Within DFT (PBEsol), a 2D sheet of BiSbSe₂Te is found to have an ionization energy of 5.59 eV. Within r2SCAN meta-GGA, BaSrMn₂O₆ (space group Fm3̄m, no. 225) (remark: not the ground state; doubtful) is found to have a density of states within about 0.2 eV of the Fermi level of 0.187 states/eV per atom and a spin polarisation near the Fermi level of -10.40 %. ordered PdGe₀.₅Si₀.₅ (space group Pmn2₁, no. 31) (+1.5% biaxial strain in the (001) plane, other dimensions held) was studied in rSCAN, where its density of states within about 0.2 eV of the Fermi level equals 0.238 states/eV per atom. zinc blende gallium mononitride (space group F4̄3m, no. 216) was studied in WC, where its mean electron mass equals 0.16 m_e. Experiment gives GaN (F-43m) an electron mass of 0.15 m_e (zincblende, band edge). Within DFT (PBEsol), ordered Mg₀.₄Zn₀.₆O (space group R3m, no. 160) (-1% biaxial strain in the (10-10) plane) is found to have a volume of 11.7 Å³/atom. Within PBE0@PBE, Cs₂Pb₂Cl₅Br (space group Cmmm, no. 65) (+4.5% shear strain between [010] and [100]) is found to have a computed band gap of 3.19 eV. Within PBE+U, Cs₂Rb₆VO₆ (space group P6₃cm, no. 185) is found to have a largest spin moment on one atom of 0.000 μB. Within DFT (PBE), bcc elemental magnesium is found to have a volume of 22.8 Å³/atom. In experiments on Mg (P63/mmc), the volume is 23.79 Å³/atom (diffraction). Cu₃Mn₂SbO₆ (space group C2/m, no. 12) was studied in r2SCAN meta-GGA, where its largest spin moment on one atom equals 4.530 μB. Within PBE0@PBE, a 2D sheet of ordered Sn₀.₅Ge₀.₅Te (remark: doubtful) is found to have an electron affinity of 2.78 eV. Within PET-OMat-S (machine-learned potential), CuPt-ordered Ga2AsSb (space group R3m) is found to have a volume of 26.9 Å³/atom. rock salt zirconium(III) nitride (space group Fm3̄m, no. 225) was studied in MACE-MPA-0 (machine-learned potential), where its energy of formation equals -1.74 eV/atom. Experiment gives it a formation enthalpy of -372 kJ/mol (298 K).